| crystal | symmetry | system | functional | remark | result | expt. |
|---|---|---|---|---|---|---|
| rhombohedral V3Pd5Pb2 | R-3m, no. 166 | - | PBE | - | largest spin moment on one atom 2.210 μB | - |
| tetragonal tungsten silicide | I4/mmm, no. 139 | - | PBEsol | - | lattice constant a 3.204 Å; lattice constant c 7.820 Å; density 9.930 g/cm³; mean distance to the nearest neighbour 2.597 Å; shortest distance from W to its first shell of neighbours 2.609 Å; longest distance from W to its first shell of neighbours 2.615 Å | a = 3.212, c = 7.88 Å (tetragonal), density 9.75 g/cm³ (MoSi2 type (C11b), X-ray density) |
| tetragonal NaLaHf2O6 | P4/mmm, no. 123 | - | PBE0@PBE | - | computed band gap 6.0 eV | - |
| half-Heusler TaFeSb | F-43m | - | r²SCAN | - | volume 17 Å³/atom | - |
| zinc blende indium monobismuthide | - | - | r²SCAN | doubtful | density of states within about 0.2 eV of the Fermi level 0.038 states/eV per atom | - |
| GeSb2SeTe3 | - | two-dimensional structure, in-plane ε_xx = ε_yy = +2% | PBEsol | doubtful | ionization energy 4.7 eV | - |
| rhombohedral CaAl2HfO6 | R32, no. 155 | - | MACE-MPA-0 (machine-learned potential) | without LO-TO splitting | highest zone-center phonon frequency 777 cm-1 | - |
| tetragonal Li2PdH4 | I4/mmm, no. 139 | - | PBEsol | - | hole mass (harmonic mean over directions) 1.100 m_e; shear modulus (Hill average) 13.72 GPa; Young's modulus (Hill average) 36.14 GPa; elastic constant C11 92.29 GPa; elastic constant C12 5.87 GPa | - |
| Zn6S5Te | P3m1 | - | Stillinger-Weber (force field) | - | lowest optical phonon at the zone centre (negative if imaginary) 38.44 cm⁻¹ | - |
| orthorhombic GaIn2As3 | Cmcm, no. 63 | 6 GPa | MS2 | - | computed band gap 0.0 eV | - |
| tetragonal Cs2AgGaCl6 | P4/mmm, no. 123 | - | PBEsol | - | lattice constant a 5.054 Å; lattice constant c 10.38 Å; density 4.110 g/cm³; mean distance to the nearest neighbour 2.657 Å; shortest distance from Ag to its first shell of neighbours 2.527 Å; longest distance from Ag to its first shell of neighbours 2.527 Å | - |
| rhombohedral PbGeCSe | R3m, no. 160 | - | rev-vdW-DF2 | - | formation energy 0.4 eV/atom | - |
| rhombohedral WNb2Mo3Co7 | R3m, no. 160 | (11-20) plane strained biaxially by -0.75% | r²SCAN | - | net magnetic moment 0.9 μB/atom | - |
| tetragonal diplatinum silicide | I4/mmm, no. 139 | +0.5% uniaxial strain parallel to [001] | rSCAN | - | density of states within about 0.2 eV of the Fermi level 0.236 states/eV per atom; mean Fermi velocity 11.26 10⁵ m/s | - |
| A-type scandium sesquioxide | - | - | MACE-MPA-0 (machine-learned potential) | - | elastic constant C44 99.67 GPa | - |
| orthorhombic ordered W0.25Mo0.75 | Cmmm, no. 65 | -4.5% uniaxial strain parallel to [010] | PBEsol | - | density of states within about 0.2 eV of the Fermi level 0.612 states/eV per atom; mean Fermi velocity 7.273 10⁵ m/s; uniaxial stress, positive in tension -15.24 GPa | - |
| body-centered tetragonal zinc monoxide | - | - | PET-MAD-S 1.6 (machine-learned potential) | - | shear modulus (Hill average) 34.46 GPa; Young's modulus (Hill average) 95.43 GPa; energy relative to the wurtzite structure 33.34 meV/atom | ZnO (P63mc): shear modulus 45.5 GPa (single crystal, 298 K), Young's modulus 123 GPa |
| tetragonal Cs2BaV4O12 | P4/mmm, no. 123 | - | PBE+U | - | volume 20 Å³/atom | - |
| RuNi2Si6 | P-3m1 | - | MACE-MPA-0 (machine-learned potential) | - | volume 14 Å³/atom | - |
| GaAl2N3 | Immm | - | LDA | - | volume 9 Å³/atom | - |
| cubic perovskite lead metastannate | - | 3 GPa | BLYP | - | volume 14 Å³/atom | PbSnO3 (Fd-3m) at ambient pressure: volume 15.39 Å³/atom (diffraction) |
| Ba2EuSi6 | P-3m1 | - | PET-OMat-S (machine-learned potential) | - | elastic constant C44 47.02 GPa; Poisson's ratio (Hill average) 0.262; longitudinal speed of sound in a polycrystal 4.509 km/s; transverse speed of sound in a polycrystal 2.562 km/s; elastic Debye temperature 294.0 K | - |
| cotunnite-type calcium dihydride | Pnma, no. 62 | (010) plane strained biaxially by -1.6% | WC | doubtful: the result may have an error that comes from the set-up or the analysis | mean electron effective mass 0.72 m_e | - |
| Zn2SSe | P3m1 | +3% uniaxial strain along [11-20] | MACE-MPA-0 (machine-learned potential) | - | volume 22 Å³/atom | - |